Crystal	Symmetry	Case	Functional	Remark	Result	experiment
Zr2AlN MAX phase	-	-	r2SCAN	-	atomic volume 16.4 Å^3/atom	-
trigonal Cu11As	P-3m1	-	r2SCAN	-	B0 153 GPa	-
NbGe2	P6222	(22-43) surface	r²SCAN+rVV10	-	specific surface energy 1.88 J/m2	-
tetragonal Mg7Pt9	P4/mmm	neutral Pt vacancy (V_Pt), Pt-rich	r2SCAN	-	defect formation energy 1.10 eV	-
monoclinic MnPd4Cd3	P21/m	-	r2SCAN	-	modulus of rigidity (G) 47 GPa; elastic modulus 126 GPa	-
triclinic Ba16AcSn15O47F	P1	-	B3LYP	-	E_hull (compound itself excluded from the hull) 41 meV per atom	-
tetragonal SrPd2As2	P4/nmm	(112)-oriented surface	r2SCAN	-	specific surface energy 0.70 J/m2	-
orthorhombic OsPt2	Immm	(010)-oriented surface	r2SCAN	-	work function φ 5.42 eV	-
monoclinic Hg2InGa2AlS8	C2	(10-1)-oriented surface	r²SCAN+rVV10	-	depth of the valence band maximum below the vacuum level in semilocal DFT 7.06 eV; depth of the conduction band minimum below the vacuum level in semilocal DFT 4.94 eV	-
Cu2WTe2Se2	Fmm2	-	HSE06	-	calculated energy gap 1.26 eV	-
cubic Cs6SiTeF8	Fm-3m	(110)-oriented surface	band alignment in G0W0 (on r²SCAN's bands)	the crystal distorts in a learned potential	E_vac − E_VBM (G0W0, lowest-energy surface) 3.43 eV; electron affinity χ at the G_0W_0 level -1.46 eV	-
tetragonal PaV2Si2C	P4/mmm	-	r2SCAN	-	atomic volume 14.3 Å^3/atom	-
tetragonal BaMoO4	-	-	HSE06	-	calculated energy gap 5.58 eV	band gap 4.43 eV (Urbach fit of absorption edge)
Ag2HgGeTe2Se2	C2	-	r²SCAN+rVV10	-	density 6.61 g/cm³; E_hull (compound itself excluded from the hull) 32 meV per atom; cohesive energy per atom 2.85 eV per atom	-
orthorhombic YAl7Cr8Sb8O48	Cmm2	-	r²SCAN+U	-	atomic volume 10.2 Å^3/atom	-
triclinic GdVSb17As5S36	P1	-	r²SCAN+rVV10	-	E_f -0.39 eV per atom	-